Calculations on PtNiAl2 (Pmn21) (-1% biaxial strain in the (100) plane) with SevenNet-0 (machine-learned potential) yield a V/N of 14 Å³/atom.
In the lab, unstrained HfO2 (P21/c) shows a volume of 11.53 Å³/atom (diffraction). Calculations on rutile hafnium dioxide (biaxially strained by +3% in the (001) plane) with PET-OMat-S (machine-learned potential) yield a V/N of 13 Å³/atom.
With PBE+D3(BJ), we obtain for HfSSe (#164) a V/N of 23 Å³/atom.
With GGA-PBE, we obtain for Mn3Cr5Hf4 (#194) a V/N of 15 Å³/atom.